First-principles data

formula & space group & system & functional & result & experiment \\
\hline
tetragonal intermetallic CuAl(110) & No. 123 & 8.2 Å thin film & revPBE & electronic density of states near the Fermi level (within about 0.2 eV) 0.384 states/eV per atom & - \\
rock-salt LiCl & Fm-3m & - & DFT (PBE) & unit-cell parameter a 5.150 angstrom; crystallographic density D$_x$ 2.062 g/cm3; avg. NN distance r$_{NN}$ 2.575 angstrom; mean nearest-neighbour (NN) distance of lithium for a coordination number of 6 2.575 angstrom & a = 5.14 Å (300 K), density = 2.07 g/cm³ (cubic, 298 K) \\
tetragonal ordered Sn$_{0.5}$Si$_{0.5}$O$_2$(100) & No. 113 & 6.8 Å thin film & DFT (PBE) & computed E$_g$ 2.0 eV & - \\
monoclinic intermetallic IrCo$_4$(100) & No. 12 & 3.6 Å thin film & DFT (PBE) & electronic density of states near the Fermi level (within about 0.2 eV) 1.561 states/eV per atom; spin polarization around the Fermi energy -44.81 %; maximum local spin moment 1.852 μ_B & - \\